DFT results

We ran PBE+D3(BJ) on NbWSe4 (space group C2/m) (-1% biaxial strain in the (100) plane) and found that its lattice parameter along the a axis is 25.92 Å, its unit-cell edge length b is 3.319 Å, its c lattice constant is 5.745 Å, its density ρ is 8.166 g/cc, its ⟨d_NN⟩ is 2.542 Å and its shortest Se–neighbor distance in the first coordination shell is 2.531 Å.
When Al1 Lu1 O5 Zr1 (space group Amm2) (P = 6 GPa) is calculated with r2SCAN meta-GGA, the lattice parameter along the a axis is 10.38 Å, the unit-cell edge length b is 3.817 Å, the c lattice constant is 10.26 Å, the density ρ is 6.103 g/cc and the ⟨d_NN⟩ is 1.963 Å.
We ran r2SCAN meta-GGA on Zn2SnGeO6 (space group C2/m) (-2% uniaxial strain along [001]) and found that its lattice parameter along the a axis is 11.54 Å, its unit-cell edge length b is 3.112 Å, its c lattice constant is 6.455 Å, its density ρ is 6.170 g/cc, its ⟨d_NN⟩ is 1.907 Å and its shortest Ge–neighbor distance in the first coordination shell is 1.843 Å.
We ran DFT (PBEsol) on Ti3Co3Ge2Si (space group P-62m) (-1.5% biaxial strain in the (0001) plane) and found that its lattice parameter along the a axis is 5.987 Å, its c lattice constant is 3.714 Å, its density ρ is 7.111 g/cc, its ⟨d_NN⟩ is 2.414 Å, its shortest Ti–neighbor distance in the first coordination shell is 2.571 Å and its maximum first-shell bond length around titanium is 3.079 Å.
When Ba2ZrTiO6 (space group Fm-3m) is calculated with DFT (PBE), the lattice parameter along the a axis is 8.242 Å, the density ρ is 6.048 g/cc, the ⟨d_NN⟩ is 2.197 Å, the shortest Zr–neighbor distance in the first coordination shell is 2.118 Å and the maximum first-shell bond length around zirconium is 2.118 Å.
We ran r2SCAN meta-GGA on Ge1 O4 W1 (space group Pnna) (under biaxial strain of +1% in the (010) plane) and found that its lattice parameter along the a axis is 5.602 Å, its unit-cell edge length b is 11.36 Å, its c lattice constant is 5.037 Å, its density ρ is 6.639 g/cc, its ⟨d_NN⟩ is 1.862 Å and its shortest W–neighbor distance in the first coordination shell is 1.803 Å.
We ran DFT (PBEsol) on Ge3 Nb1 O8 (space group R-3m) (P = 2.5 GPa) and found that its lattice parameter along the a axis is 3.445 Å, its c lattice constant is 32.94 Å, its density ρ is 6.456 g/cc, its ⟨d_NN⟩ is 2.028 Å and its average Ge-site bond length (8 nearest neighbors) is 2.092 Å.
When O6 Pb2 Ti1 Zr1 (space group Amm2) (under biaxial strain of +4.5% in the (001) plane) is calculated with DFT (PBEsol), the lattice parameter along the a axis is 8.291 Å, the unit-cell edge length b is 6.030 Å, the c lattice constant is 5.726 Å, the density ρ is 7.534 g/cc, the ⟨d_NN⟩ is 2.029 Å and the shortest Pb–neighbor distance in the first coordination shell is 2.338 Å.
We ran r2SCAN meta-GGA on Cd1 O8 Sc4 Zn1 (space group F-43m) and found that its lattice parameter along the a axis is 8.896 Å, its density ρ is 4.582 g/cc, its ⟨d_NN⟩ is 2.087 Å, its shortest O–neighbor distance in the first coordination shell is 2.061 Å and its maximum first-shell bond length around oxygen is 2.167 Å.
When ordered Sn0.5Si0.5O2 (space group Cmmm) is calculated with DFT (PBEsol), the lattice parameter along the a axis is 6.278 Å, the unit-cell edge length b is 6.436 Å, the c lattice constant is 2.956 Å, the density ρ is 5.861 g/cc, the ⟨d_NN⟩ is 1.844 Å and the shortest O–neighbor distance in the first coordination shell is 1.770 Å.
When Co6TiSiGe5 (space group P6mm) (at 5 GPa) is calculated with DFT (PBEsol), the lattice parameter along the a axis is 4.888 Å, the c lattice constant is 7.591 Å, the density ρ is 8.380 g/cc, the ⟨d_NN⟩ is 2.396 Å, the shortest Co–neighbor distance in the first coordination shell is 2.358 Å and the maximum first-shell bond length around cobalt is 2.542 Å.
We ran PBE+D3(BJ) on AsF5 (space group I4/m) (at 0.5 GPa) and found that its lattice parameter along the a axis is 6.410 Å, its c lattice constant is 3.852 Å, its density ρ is 3.565 g/cc, its ⟨d_NN⟩ is 1.760 Å, its shortest F–neighbor distance in the first coordination shell is 1.727 Å and its maximum first-shell bond length around fluorine is 1.926 Å.
We ran DFT (PBE) on As1 Ca2 Hg2 Sb1 (space group P4mm) and found that its lattice parameter along the a axis is 5.760 Å, its c lattice constant is 5.847 Å, its density ρ is 5.805 g/cc and its ⟨d_NN⟩ is 2.853 Å.
When GaAl2N3 (space group Cmc21) is calculated with DFT (PBEsol), the lattice parameter along the a axis is 9.402 Å, the unit-cell edge length b is 5.426 Å, the c lattice constant is 5.062 Å, the density ρ is 4.262 g/cc, the ⟨d_NN⟩ is 1.899 Å and the shortest Ga–neighbor distance in the first coordination shell is 1.947 Å.
When Ag2 Al1 Cu2 (space group R3m) (under biaxial strain of +1.6% in the (0001) plane) is calculated with DFT (PBEsol), the lattice parameter along the a axis is 2.824 Å, the c lattice constant is 31.85 Å, the density ρ is 8.374 g/cc, the ⟨d_NN⟩ is 2.601 Å, the shortest Cu–neighbor distance in the first coordination shell is 2.504 Å and the maximum first-shell bond length around copper is 2.824 Å.
When a sheet of InSbTe3 is calculated with DFT (PBEsol), the lattice parameter along the a axis is 4.240 Å, the ⟨d_NN⟩ is 2.960 Å, the thickness d from the bottommost to the topmost atom is 7.067 Å, the shortest Sb–neighbor distance in the first coordination shell is 2.976 Å and the maximum first-shell bond length around antimony is 3.130 Å.
When Pb3S2Se (space group P-3m1) (+1.6% biaxial strain in the (0001) plane) is calculated with DFT-LDA, the lattice parameter along the a axis is 4.251 Å, the c lattice constant is 10.06 Å, the density ρ is 8.066 g/cc, the ⟨d_NN⟩ is 2.959 Å, the shortest S–neighbor distance in the first coordination shell is 2.946 Å and the maximum first-shell bond length around sulfur is 2.948 Å.
When N1 Ta1 (space group P-62m) is calculated with DFT (PBEsol), the lattice parameter along the a axis is 5.186 Å, the c lattice constant is 2.896 Å, the density ρ is 14.40 g/cc and the ⟨d_NN⟩ is 2.078 Å. Measurements on N1 Ta1 (P-62m) find a = 5.191, c = 2.906 Å (ε, hexagonal) and a density of 14.1 g/cm³ (hexagonal, directly measured, not X-ray density).
When Al3 As2 P1 (space group P3m1) ([11-20] axis strained uniaxially by -2%) is calculated with DFT (PBE), the lattice parameter along the a axis is 4.001 Å, the c lattice constant is 19.67 Å, the density ρ is 3.231 g/cc, the ⟨d_NN⟩ is 2.423 Å, the shortest Al–neighbor distance in the first coordination shell is 2.388 Å and the maximum first-shell bond length around aluminum is 2.479 Å.
When Ge1 Pd2 Pt2 Si3 (space group Pm) ([010] axis strained uniaxially by -2.25%) is calculated with DFT (PBEsol), the lattice parameter along the a axis is 5.644 Å, the unit-cell edge length b is 3.490 Å, the c lattice constant is 6.085 Å, the density ρ is 10.53 g/cc, the ⟨d_NN⟩ is 2.445 Å and the shortest Pt–neighbor distance in the first coordination shell is 2.409 Å.
When Hf1 N3 Nb1 Ta1 (space group Cm) is calculated with DFT (PBE), the lattice parameter along the a axis is 12.27 Å, the unit-cell edge length b is 3.029 Å, the c lattice constant is 7.644 Å, the density ρ is 12.40 g/cc, the ⟨d_NN⟩ is 2.207 Å and the angle between the a and c axes of the conventional cell is 111.3 degrees.
We ran DFT (PBEsol) on N2 Ta1 Ti1 (space group P-6) and found that its lattice parameter along the a axis is 5.112 Å, its c lattice constant is 5.674 Å, its density ρ is 9.964 g/cc and its ⟨d_NN⟩ is 2.053 Å.
We ran DFT (PBEsol) on triclinic NiV2O6 and found that its lattice parameter along the a axis is 4.743 Å, its unit-cell edge length b is 7.057 Å, its c lattice constant is 8.686 Å, its density ρ is 4.514 g/cc and its ⟨d_NN⟩ is 1.727 Å. Experiment gives NiV2O6 (P-1) a = 4.791, b = 7.13, c = 8.825 Å (powder X-ray diffraction, on the paper's own axes).
When Al1 Ga3 N3 Sb1 (space group P3m1) (under biaxial strain of +3% in the (0001) plane) is calculated with rev-vdW-DF2, the lattice parameter along the a axis is 3.262 Å, the c lattice constant is 13.84 Å, the density ρ is 5.208 g/cc, the ⟨d_NN⟩ is 2.059 Å, the shortest Al–neighbor distance in the first coordination shell is 1.901 Å and the maximum first-shell bond length around aluminum is 1.959 Å.
We ran DFT (PBEsol) on ordered Ge0.7Si0.3 (space group R3m) (under biaxial strain of +3% in the (0001) plane) and found that its lattice parameter along the a axis is 4.083 Å, its c lattice constant is 47.98 Å, its density ρ is 4.262 g/cc, its ⟨d_NN⟩ is 2.435 Å, its shortest Si–neighbor distance in the first coordination shell is 2.408 Å and its maximum first-shell bond length around silicon is 2.471 Å.
When Sc2TaNbSe6 (space group R3) is calculated with DFT (PBE), the lattice parameter along the a axis is 6.321 Å, the c lattice constant is 19.58 Å, the density ρ is 6.158 g/cc, the ⟨d_NN⟩ is 2.655 Å, the shortest Sc–neighbor distance in the first coordination shell is 2.665 Å and the maximum first-shell bond length around scandium is 2.700 Å.
We ran DFT (PBEsol) on O6 Pb1 Sr1 Ti2 (space group P4mm) ([110] axis strained uniaxially by -1.5%) and found that its lattice parameter along the a axis is 3.874 Å, its c lattice constant is 7.972 Å, its density ρ is 6.752 g/cc, its ⟨d_NN⟩ is 2.046 Å, its shortest O–neighbor distance in the first coordination shell is 1.831 Å and its maximum first-shell bond length around oxygen is 2.146 Å.
When Au4In3Sn (space group Pmm2) (+3% biaxial strain in the (010) plane) is calculated with DFT (PBE), the lattice parameter along the a axis is 3.951 Å, the unit-cell edge length b is 4.125 Å, the c lattice constant is 10.97 Å, the density ρ is 11.62 g/cc, the ⟨d_NN⟩ is 2.868 Å and the shortest Sn–neighbor distance in the first coordination shell is 2.849 Å.
When Ge2 Se3 Sn1 (space group C2/m) (under biaxial strain of +0.75% in the (010) plane) is calculated with DFT (PBE), the lattice parameter along the a axis is 21.44 Å, the unit-cell edge length b is 4.079 Å, the c lattice constant is 7.189 Å, the density ρ is 5.609 g/cc, the ⟨d_NN⟩ is 2.833 Å and the shortest Sn–neighbor distance in the first coordination shell is 2.912 Å.
When Mg1 O3 Zn2 (space group P63mc) (P = 6 GPa) is calculated with r2SCAN meta-GGA, the lattice parameter along the a axis is 3.219 Å, the c lattice constant is 15.24 Å, the density ρ is 4.931 g/cc, the ⟨d_NN⟩ is 1.946 Å, the shortest Zn–neighbor distance in the first coordination shell is 1.950 Å and the maximum first-shell bond length around zinc is 1.965 Å.
When Sr2Mn2O5 (space group Pbam) (spins ferromagnetic) is calculated with DFT (PBEsol), the lattice parameter along the a axis is 5.488 Å, the unit-cell edge length b is 10.80 Å, the c lattice constant is 3.773 Å, the density ρ is 5.420 g/cc and the ⟨d_NN⟩ is 2.053 Å. Experiment gives Sr2Mn2O5 (Pbam) a = 5.523, b = 10.761, c = 3.811 Å (diffraction, on the paper's own axes).
We ran DFT (PBE) on ordered In0.5Al0.5N (space group Pmc21) and found that its lattice parameter along the a axis is 3.323 Å, its unit-cell edge length b is 5.812 Å, its c lattice constant is 5.423 Å, its density ρ is 5.385 g/cc, its ⟨d_NN⟩ is 1.975 Å and its shortest In nearest-neighbor distance is 2.148 Å.